Computed values

Ta-Mo compound Ta2Mo (Cmcm) by HSE => calculated band gap 0.00 eV
CsPdO6Cl (P312) by DFT-LDA => volume 14.6 Å³/atom
hexagonal zinc telluride (P63mc), +2.4% shear strain between [11-20] and [0001] by WC => energy relative to the unstrained cell 0.980 meV/atom, shear stress 0.461 GPa
Zr6AuP2 (P-62m) by WC => density of states within about 0.2 eV of the Fermi level 0.765 states/eV per atom
AlGa5N3P3 (Cm) by r²SCAN (remark: doubtful: it includes the strain energy of another functional's geometry) => energy of formation -0.36 eV/atom
Pb7Se5Te2 (R-3m) by r²SCAN+rVV10 => mean electron mass 0.19 m_e
aluminum indium selenide (Al3InSe4) (Pm-3m), +0.8% uniaxial strain along [110] by PET-MAD-S 1.6 (machine-learned potential) (remark: without LO-TO splitting) => top optical phonon 191 cm-1
Mo3S4SeTe (Cm) by revTPSS => mean electron mass 0.63 m_e
Zr4C3N (Pm-3m) by MS2 => density of states within about 0.2 eV of the Fermi level 0.193 states/eV per atom
TaHfSi2P2 (P4mm) by vdW-DF-cx => density of states within about 0.2 eV of the Fermi level 0.205 states/eV per atom
scandium aluminum nitride (ScAlN2) (Pmmn), -1.5% uniaxial strain along [100] by AM05 => volume 9.7 Å³/atom
Pb3CdSTe3 (R3m) by DFT-LDA => bulk modulus 55 GPa
CrB-type tantalum monoboride by MS-B86bl => volume 11.2 Å³/atom; vs observed: volume 11.21 Å³/atom (diffraction)
rubidium potassium scandium chloride (RbK2ScCl6) (R-3), +0.5% uniaxial strain along [11-20] by r²SCAN+D3(BJ) => static permittivity 5.6
magnesium copper gallium selenide (Mg2CuGaSe4) (I-42m) by GGA-PBEsol => elastic constant C13 48.53 GPa, elastic constant C33 77.78 GPa, elastic constant C44 24.85 GPa, Poisson's ratio (Hill average) 0.345, longitudinal speed of sound in a polycrystal 4.385 km/s, transverse speed of sound in a polycrystal 2.132 km/s
In2Ga2SeS3 (Pm) by r²SCAN+SOC => volume 29.3 Å³/atom
BaSrS2O8 (R-3) by HISS+SOC => calculated band gap 8.96 eV
K2Li4PSb (Pmm2) by HISS+SOC => transverse speed of sound in a polycrystal 2.426 km/s, elastic Debye temperature 275.5 K
aluminum niobate (AlNbO4) (I41md) by MACE-MPA-0 (machine-learned potential) => volume 10.7 Å³/atom
SrCa2Ga3 (P4/mmm) by PET-OMAD-S (machine-learned potential) => energy of formation -0.41 eV/atom
Y-Cu-Ag compound YCuAg (Cmcm) by GGA-PBEsol => phonon-limited resistivity at 300 K 20.1 μΩ cm
Nb-Pt compound NbPt3 (P63/mmc) by PET-OMat-S (machine-learned potential) => volume 16.0 Å³/atom; vs observed: NbPt3 (P21/m): volume 15.35 Å³/atom (diffraction)
Ca2Bi2AlBO8 (Cm) by MACE-MPA-0+D3(BJ) (machine-learned potential) => highest zone-centre vibration of the computed cell 1191 cm⁻¹
rhombohedral tungsten disulfide, +4.5% shear strain between [1-100] and [11-20] by rev-vdW-DF2 => mean distance to the nearest neighbour 2.400 Å, shortest distance from W to its first shell of neighbours 2.399 Å, longest distance from W to its first shell of neighbours 2.435 Å